Calculated properties

We ran GGA-PBE on IrCo3GeSi3 [R3] and found that its volume is 12.0 Å3/atom.

When tetragonal TaSi3Ge4 [P-4m2, No. 115] is calculated with GFN1-xTB (tight binding), the volume is 22.5 Å3/atom.

We ran SevenNet-l3i5 (machine-learned potential) on ScYN2 [P4/mmm] and found that its volume is 13.3 Å3/atom.

When monoclinic Cd3S2Se [C2/m, No. 12] (biaxially strained by -1.2% in the (001) plane) is calculated with GGA-PBEsol, the volume is 20.4 Å3/atom.

When orthorhombic W3MoSe8 [Pmm2, No. 25] (pressurized to 6 GPa) is calculated with PBE+D3(BJ), the volume is 18.3 Å3/atom.

When alpha-pentatantalum trisilicide (biaxially strained by +1.6% in the (001) plane) is calculated with PET-OMAD-S (machine-learned potential), the volume is 15.9 Å3/atom. In the lab, unstrained Ta5Si3 (I4/mcm) shows a volume of 15.44 Å³/atom (diffraction).

When BN [Fmm2] is calculated with GFN1-xTB (tight binding), the volume is 9.3 Å3/atom. Experimentally, BN (F-43m) has a volume of 5.91 Å³/atom (diffraction).

We ran GFN1-xTB (tight binding) on monoclinic Ga3AlO6 [Cm, No. 8] and found that its volume is 11.1 Å3/atom.

We ran DFT-LDA on rhombohedral Cu2Cl3 [R-3c, No. 167] and found that its volume is 17.0 Å3/atom.

When cubic Cs2InTiH6 [Fm-3m, No. 225] is calculated with MACE-MPA-0 (machine-learned potential), the volume is 18.5 Å3/atom.

When orthorhombic SnGe2SiO8 [Imm2, No. 44] (pressurized to 4 GPa) is calculated with DFT-LDA, the volume is 9.3 Å3/atom.

We ran GGA-PBEsol on tetragonal Ni2Al5 [I4/mmm, No. 139] and found that its volume is 13.7 Å3/atom.

We ran GGA-PBEsol on CaBrCl [P2/m] (+2.4% biaxial strain in the (001) plane) and found that its volume is 30.2 Å3/atom.

We ran GGA-PBEsol on orthorhombic barium hydride (uniaxially strained by -1.2% along [100]) and found that its volume is 17.4 Å3/atom. Measurements on unstrained BaH2 (Pnma) find a volume of 18.54 Å³/atom (diffraction).

We ran GGA-PBEsol on rhombohedral GeSi7 [R3m, No. 160] (uniaxially strained by +1.5% along [0001]) and found that its volume is 20.6 Å3/atom.

We ran DFT-LDA on cubic Na3InF6 (sodium hexafluoroindate) [Fm-3m, No. 225] (pressurized to 10 GPa) and found that its volume is 12.5 Å3/atom.

We ran PET-OMat-S (machine-learned potential) on trigonal InAl2N3 [P3m1, No. 156] (biaxially strained by -3% in the (0001) plane) and found that its volume is 11.8 Å3/atom.

We ran CHGNet 0.3.0 (machine-learned potential) on trigonal CuFeOS [P3m1, No. 156] (remark: not the ground state) and found that its volume is 15.2 Å3/atom. Measurements on CuFeOS (P4/nmm) find a volume of 15.78 Å³/atom (296 K, diffraction).

When L10 FeNi [P4/mmm] (-1% biaxial strain in the (001) plane) is calculated with PET-OMat-S (machine-learned potential), the volume is 11.1 Å3/atom. In experiments on unstrained FeNi (P4/mmm), the volume is 11.49 Å³/atom (diffraction).

When alpha-alane (aluminum hydride) (pressurized to 4.5 GPa) is calculated with PW91, the volume is 7.6 Å3/atom. Measurements on AlH3 (Pnnm) at ambient pressure find a volume of 9.52 Å³/atom (293 K, diffraction).

We ran rev-vdW-DF2 on hexagonal V2WMoSe8 [P-6m2, No. 187] and found that its volume is 20.3 Å3/atom.

We ran GGA-PBEsol on cubic CaZrO3 [Pm-3m] and found that its volume is 13.8 Å3/atom. In the lab, it shows a volume of 12.99 Å³/atom (diffraction).

When ZrSi2C3 [P3m1] is calculated with DFT-LDA, the volume is 11.9 Å3/atom.

We ran PET-OMat-S (machine-learned potential) on trigonal CdZn3S3Se [P3m1, No. 156] (biaxially strained by +3% in the (0001) plane) and found that its volume is 23.4 Å3/atom.

We ran SevenNet-l3i5 (machine-learned potential) on cubic RbKRhF6 [F-43m, No. 216] (uniaxially strained by +0.75% along [001]) and found that its volume is 18.2 Å3/atom.

When tetragonal YAlN2 [P4/mmm, No. 123] is calculated with GGA-PBEsol, the volume is 11.9 Å3/atom.

When FeSi-type ruthenium monosilicide (pressurized to 4.5 GPa) is calculated with GGA-PBE, the volume is 13.0 Å3/atom.

When MgHg2O3 [Cmc21] is calculated with MACE-MPA-0 (machine-learned potential), the volume is 16.1 Å3/atom.

When orthorhombic Ti3Co2NiSi3 [Amm2, No. 38] is calculated with GGA-PBE, the volume is 13.1 Å3/atom.

When orthorhombic Si5C3Ge2 [Imm2, No. 44] (pressurized to 6 GPa) is calculated with PET-MAD-S 1.6 (machine-learned potential), the volume is 13.9 Å3/atom.

We ran GGA-PBE on tetragonal LiNbO3 (lithium niobate) [P4mm, No. 99] and found that its volume is 12.9 Å3/atom. As measured, LiNbO3 (R3c) has a volume of 10.62 Å³/atom (300 K, diffraction).

We ran optB88-vdW on cubic LaB6 (lanthanum hexaboride) [Pm-3m, No. 221] (uniaxially strained by -0.75% along [001]) and found that its volume is 10.2 Å3/atom. Experiment gives unstrained LaB6 (Pm-3m) a volume of 10.26 Å³/atom (diffraction).